DFT results

[r2SCAN] Hf2ZnN (space group #194), at 1.5 GPa: unit-cell parameter a = 3.212 Å, cell length c = 13.77 Å, crystal density = 11.78 g cm⁻³, average nearest-neighbor distance = 2.392 Å, shortest bond length from Zn to its first coordination sphere = 2.883 Å, distance from zinc to the furthest atom in its first coordination sphere = 3.212 Å
[HSE06] CsPbBr3 (space group R-3c): unit-cell parameter a = 8.449 Å, cell length c = 20.16 Å, crystal density = 4.636 g cm⁻³, average nearest-neighbor distance = 3.146 Å; vs observed: CsPbBr3 (orthorhombic, Pnma): density = 4.86 g/cm³
[HSE06] LiC2O2 (space group #12), +1% biaxial strain in the (010) plane: unit-cell parameter a = 7.394 Å, lattice parameter b = 9.455 Å, cell length c = 3.382 Å, crystal density = 1.827 g cm⁻³, average nearest-neighbor distance = 1.389 Å, shortest bond length from O to its first coordination sphere = 1.243 Å; vs observed: LiC2O2 (C2/m): a = 7.107, b = 9.563, c = 3.297 Å (295 K, X-ray powder diffraction, on the paper's own axes)
[HSE06] CaCuTeF (space group #129): unit-cell parameter a = 4.085 Å, cell length c = 9.175 Å, crystal density = 5.429 g cm⁻³, average nearest-neighbor distance = 2.527 Å, shortest bond length from Te to its first coordination sphere = 2.663 Å, distance from tellurium to the furthest atom in its first coordination sphere = 2.663 Å
[r2SCAN] Ca2SSe (space group #166): unit-cell parameter a = 4.116 Å, cell length c = 20.18 Å, crystal density = 3.216 g cm⁻³, average nearest-neighbor distance = 2.895 Å, shortest bond length from Ca to its first coordination sphere = 2.878 Å, distance from calcium to the furthest atom in its first coordination sphere = 2.946 Å
[r2SCAN] Ta5Ru (space group #65): unit-cell parameter a = 4.649 Å, lattice parameter b = 13.75 Å, cell length c = 3.215 Å, crystal density = 16.25 g cm⁻³, average nearest-neighbor distance = 2.774 Å, shortest bond length from Ru to its first coordination sphere = 2.742 Å
[r2SCAN+D3(BJ)] 2H-tantalum diselenide, -1.6% uniaxial strain along [1-100]: unit-cell parameter a = 3.411 Å, cell length c = 12.99 Å, crystal density = 8.505 g cm⁻³, average nearest-neighbor distance = 2.577 Å, shortest bond length from Se to its first coordination sphere = 2.577 Å, distance from selenium to the furthest atom in its first coordination sphere = 2.593 Å; vs observed: unstrained TaSe2 (2H (C27), P63/mmc): a = 3.436 Å; unstrained TaSe2 (2H, P63/mmc): density = 8.66 g/cm³
[HSE06] Al3Ga2PAs4 (space group #44), at 2 GPa: unit-cell parameter a = 3.956 Å, lattice parameter b = 3.956 Å, cell length c = 27.96 Å, crystal density = 4.183 g cm⁻³, average nearest-neighbor distance = 2.416 Å, shortest bond length from P to its first coordination sphere = 2.375 Å
[r2SCAN] Pd2Cd3 (space group #164): unit-cell parameter a = 4.537 Å, cell length c = 5.506 Å, crystal density = 9.304 g cm⁻³, average nearest-neighbor distance = 2.740 Å
[PBEsol] Zr3AgZn2 (space group #123) (remark: doubtful: the cells may differ in a second way, such as a distortion that only some of them made, so their differences needn't come from the stated change): unit-cell parameter a = 3.086 Å, cell length c = 11.51 Å, average nearest-neighbor distance = 2.877 Å
[PBEsol] MgAgScTe3 (space group #8): unit-cell parameter a = 14.88 Å, lattice parameter b = 4.593 Å, cell length c = 6.395 Å, crystal density = 4.698 g cm⁻³, average nearest-neighbor distance = 2.753 Å, average distance between Mg and its 4 nearest neighbours = 2.793 Å
[HSE06] MgBi4O8 (space group #2), -1% biaxial strain in the (001) plane: unit-cell parameter a = 6.210 Å, lattice parameter b = 6.185 Å, cell length c = 6.506 Å, crystal density = 8.383 g cm⁻³, average nearest-neighbor distance = 2.128 Å, shortest bond length from O to its first coordination sphere = 2.067 Å